TiSnS4 in P2/m, monoclinic, on the lattice of ZrSnS4; DFT-LDA; average DOS within approximately ±0.2 eV of the Fermi level 0.203 states/eV per atom
cubic rhenium trioxide, -1% uniaxial strain along [001]; GGA-PBEsol; mean Fermi speed 8.693 10⁵ m/s; E_strain 2.960 meV per atom; applied uniaxial stress (σ > 0 for tension) -6.798 GPa
Ge9C in R3m, rhombohedral; GFN1-xTB (tight binding) (remark: without LO-TO splitting); highest optical phonon frequency at Γ 526 cm^-1
Cs2TiCl6 in Fm-3m, at 3 GPa; PET-OMat-S+D3(BJ) (machine-learned potential) (remark: without LO-TO splitting); highest optical phonon frequency at Γ 331 cm^-1
TiTaW2N4 in P3m1, trigonal, at 3 GPa; GGA-PBE; a-axis length 3.059 Å; c lattice constant 12.01 Å; theoretical density 11.13 g/cm3; ⟨dNN⟩ 1.955 Å; shortest Ta–neighbor distance in the first coordination shell 1.988 Å; largest Ta–ligand distance in the first coordination shell 2.104 Å
tantalum mononitride in P-6m2, hexagonal, on the lattice of MoN; r²SCAN; average DOS within approximately ±0.2 eV of the Fermi level 0.026 states/eV per atom
AgNiCu2Al4 in Pmmm, orthorhombic; PET-OMat-S (machine-learned potential); volume per atom 13.8 Å³/atom
Ge2SiC in P-4m2, tetragonal, +1% biaxial strain in the (001) plane; GGA-PBEsol; average DOS within approximately ±0.2 eV of the Fermi level 0.071 states/eV per atom; E_strain 1.767 meV per atom; average in-plane stress (tensile positive) 1.941 GPa
Ru2PtNi in P4/mmm, tetragonal, +1.2% uniaxial strain along [100]; GGA-PBEsol; average DOS within approximately ±0.2 eV of the Fermi level 1.645 states/eV per atom; mean Fermi speed 3.067 10⁵ m/s; E_strain 1.605 meV per atom; applied uniaxial stress (σ > 0 for tension) 3.636 GPa
Ni2H in R-3m, rhombohedral, spins ferromagnetic; DFT-LDA; magnetization M 0.08 μB per atom
FeNiO2 in P2/m; GGA-PBE; E_f -0.75 eV atom⁻¹
hcp cobalt, at 15 GPa; GGA-PBEsol; magnetization M 1.53 μB per atom [experiment: Co (P63/mmc) at ambient pressure: saturation moment per atom 1.72 μB (single crystal, Magnetization curves down to 2.4 K)]